DFT results

BC$_2$N (space group Pmm2, #25), -0.75% (100) biaxial strain
functional: PBE
static dielectric constant ε$_0$: 6.9

cesium calcium hydride (space group Pm$\bar{3}$m, #221), -1% (111) biaxial strain
functional: LDA
static dielectric constant ε$_0$: 9.8

zinc-blende AlAs (space group F-43m), +2.4% uniaxial strain along [001]
functional: PBE
static dielectric constant ε$_0$: 11.7
experimental value: unstrained AlAs (zincblende, F-43m): static permittivity = 10.1 (298 K)

GaAl$_2$As$_3$ (space group Imm2, #44), at a pressure of 6 GPa
functional: PBEsol
static dielectric constant ε$_0$: 11.8

Al$_2$PAs (space group P3m1, #156)
functional: LDA
static dielectric constant ε$_0$: 11.0

calcite-type scandium borate (space group R$\bar{3}$c, #167), [0001], [1$\bar{1}$00] shear strain component = +3.6%
functional: PBEsol
remark: doubtful: differences from other cells or methods may come from unequal k-meshes, smearings or other settings
static dielectric constant ε$_0$: 14.6

SnSiO4 (space group Cmmm), +1.6% biaxial strain in the (100) plane, other dimensions held
functional: PBE
static dielectric constant ε$_0$: 17.2

zinc-blende ZnSe (space group F-43m), +1% biaxial strain in the (111) plane
functional: PBE
remark: doubtful
static dielectric constant ε$_0$: 11.1
experimental value: unstrained ZnSe (F-43m): static permittivity = 9.1 (clamped)

CsKCl$_2$ (space group Cmcm, #63), in the unit cell of CsAgCl$_2$
functional: PBEsol
static dielectric constant ε$_0$: 5.6

Li3N (space group P6/mmm), +2% biaxial strain in the (0001) plane, other dimensions held
functional: PBE
remark: doubtful
static dielectric constant ε$_0$: 11.9
experimental value: unstrained Li3N (P6/mmm): static permittivity = 6 (along c, infrared reflectivity)

zirconium(IV) nitride (space group I$\bar{4}$3d, #220)
functional: PBEsol
static dielectric constant ε$_0$: 18.7
experimental value: Zr3N4 (amorphous): static permittivity = 36 (film, grown by atomic layer deposition)

Al4P3As (space group I-42m), -0.5% biaxial strain in the (001) plane
functional: PBEsol
static dielectric constant ε$_0$: 10.8

Mg$_2$ZnO$_3$ (space group P$\bar{6}$m2, #187), +2.4% axial strain in the [1$\bar{1}$00] direction
functional: PBE
static dielectric constant ε$_0$: 9.8

TlNaCl$_2$ (space group P4/mmm, #123)
functional: PBEsol
static dielectric constant ε$_0$: 36.2

β-beryllia, -2% (001) biaxial strain
functional: r2SCAN
static dielectric constant ε$_0$: 6.6
experimental value: unstrained BeO (P63mc): static permittivity = 7 (ceramic, at 10 MHz)

Sr2CaO3 (space group P-3m1), -1.2% biaxial strain in the (0001) plane
functional: PBE
static dielectric constant ε$_0$: 18.3

aluminium phosphate (space group I$\bar{4}$, #82), -2% (001) biaxial strain
functional: PBEsol
static dielectric constant ε$_0$: 3.9
experimental value: unstrained AlPO4 (phase not stated): static permittivity = 3 (microwave dielectric ceramic)

MgZnO2 (space group P3m1), -2.4% uniaxial strain along [11-20], other dimensions held
functional: PBE
static dielectric constant ε$_0$: 7.5

zinc-blende aluminium phosphide, +1.6% strain along the [110] axis, no transverse cell relaxation
functional: PBEsol
static dielectric constant ε$_0$: 10.6
experimental value: unstrained AlP (F-43m): static permittivity = 9.8 (300 K)

SiGe2N4 (space group I-42d), -1% biaxial strain in the (001) plane
functional: PBEsol
static dielectric constant ε$_0$: 11.1

ScAlN$_2$ (space group C2/m, #12), ε$_{biax}$ = +1.6% in the (010) plane, all other strains zero
functional: PBEsol
static dielectric constant ε$_0$: 55.4

HfSnO$_4$ (space group P2$_1$/c, #14), +1% axial strain in the [001] direction
functional: PBEsol
static dielectric constant ε$_0$: 18.6

K$_2$HgO$_2$ (space group I4/mmm, #139), -1% axial strain in the [110] direction
functional: PBEsol
static dielectric constant ε$_0$: 6.5

stishovite (silicon dioxide) (space group P4$_2$/mnm, #136), [110], [001] shear strain component = +1.5%
functional: PBEsol
remark: doubtful: differences from other cells or methods may come from unequal k-meshes, smearings or other settings
static dielectric constant ε$_0$: 10.6
experimental value: unstrained SiO2 (amorphous, fused silica): static permittivity = 4 (DC)

lithium hexafluorophosphate (space group R$\bar{3}$, #148)
functional: PBE
static dielectric constant ε$_0$: 6.5

lanthanum lutetium oxide (space group P3m1, #156), -1.6% axial strain in the [0001] direction
functional: PBE
static dielectric constant ε$_0$: 23.0
experimental value: unstrained LaLuO3 (perovskite, Pnma): static permittivity = 22 (single crystal)

GeSi$_4$C$_5$ (space group I$\bar{4}$, #82)
functional: r2SCAN
static dielectric constant ε$_0$: 10.0

Al$_4$Se$_3$S (space group Pm, #6)
functional: PBE+D3(BJ)
remark: doubtful
static dielectric constant ε$_0$: 8.5

θ-Al2O3 (space group C2/m), +2% uniaxial strain along [001], other dimensions held
functional: PBEsol
static dielectric constant ε$_0$: 9.0
experimental value: unstrained Al2O3 (α, R-3c): static permittivity = 10 (ceramic)

cubic perovskite lithium barium fluoride
functional: PBEsol
static dielectric constant ε$_0$: 14.6
experimental value: static permittivity = 11.71 (cubic)

Ga$_2$Al$_2$P$_3$As (space group Amm2, #38), -1.2% axial strain in the [010] direction
functional: PBE
static dielectric constant ε$_0$: 12.1

AlTaO4 (space group C2/m)
functional: PBEsol
static dielectric constant ε$_0$: 11.3